IrMn₆Pd (P6̄m2)
functional: MACE-MPA-0 (machine-learned potential)
formation energy: -0.08 eV/atom

SrPbCd4O6 (Cmmm)
functional: DFT-PBE
remark: doubtful: the gap is so narrow that the bands may be inverted
mean electron effective mass: 0.24 m_e

SeTaTe, freestanding sheet
functional: DFT (r2SCAN)
work function: 5.18 eV

AsFePd (P6̄2m)
functional: DFT-PBE
density: 8.578 g/cm³
mean distance to the nearest neighbour: 2.517 Å
lattice constant a: 6.553 Å
mean distance from the Fe site to its 11 nearest neighbours: 2.830 Å

beta-NaFeO2-type GeN₂Zn, -2% biaxial strain in the (001) plane
functional: DFT (r2SCAN)
theoretical smallest direct gap: 2.170 eV
measured: unstrained GeN2Zn (orthorhombic, Pna21): band gap 3.3 eV (direct)

Mo₂N (R3̄m)
functional: SCAN
density of states within about 0.2 eV of the Fermi level: 0.530 states/eV per atom
mean Fermi velocity: 4.190 10⁵ m/s

A15 AuNb₃, on the lattice of Nb3Ir
functional: DFT-PBEsol
density of states within about 0.2 eV of the Fermi level: 1.310 states/eV per atom

2H-Si, -0.75% biaxial strain in the (0001) plane
functional: SCC-DFTB (tight binding)
remark: without LO-TO splitting
highest zone-center phonon frequency: 512 cm-1
measured: unstrained Si (4-layer polytype, P63/mmc): highest zone-centre phonon 516 cm⁻¹ (powder, Raman at room temperature)

CdI₄Pb (P3m1), +2.4% biaxial strain in the (0001) plane
functional: revPBE+D3(BJ)
volume: 38.7 Å³/atom

GaO₃Sc (Cm), -0.8% biaxial strain in the (010) plane
functional: CHGNet 0.3.0 (machine-learned potential)
volume: 11.5 Å³/atom

GeSb₂Te₄, freestanding sheet, -1% uniaxial strain along a shortest lattice vector
functional: DFT-PBE
electron affinity: 4.11 eV

10H-SZn (P6₃mc), +2% biaxial strain in the (10-10) plane
functional: Stillinger-Weber (force field)
energy relative to the unstrained cell: 4.452 meV/atom
mean in-plane stress, positive in tension: 1.802 GPa

CaCd₂S₃ (Cmmm)
functional: PBE+rVV10L
density of states within about 0.2 eV of the Fermi level: 0.170 states/eV per atom

Ni2Ge (P63/mmc), +2% uniaxial strain along [0001]
functional: DFT-PBEsol
density of states within about 0.2 eV of the Fermi level: 0.614 states/eV per atom
energy relative to the unstrained cell: 3.475 meV/atom
uniaxial stress, positive in tension: 4.878 GPa

Ge₂N₄Si (Pm)
functional: SevenNet-l3i5+D3(BJ) (machine-learned potential)
volume: 11.8 Å³/atom

face-centered cubic Pt
functional: MACE-MPA-0 (machine-learned potential)
volume: 15.7 Å³/atom
measured: volume 15.08 Å³/atom (diffraction)